Computed values

r2SCAN meta-GGA predicts that LaRh2Ga2 (P4/nmm) (remark: metallic, and in good metals electrons carry most of the heat) has an electronic thermal conductivity by Wiedemann Franz at 300 K of 10 W/(m K), a bulk over shear modulus of 3.90, a longitudinal sound speed of 4.44 km/s, a transverse sound speed of 1.94 km/s, a mean sound speed of 2.19 km/s, a Debye temperature of 245 K and a minimum lattice thermal conductivity of 0.65 W/(m K). Experimentally, it has a Debye temperature of 220 K (polycrystal, calorimetric, relaxation calorimetry).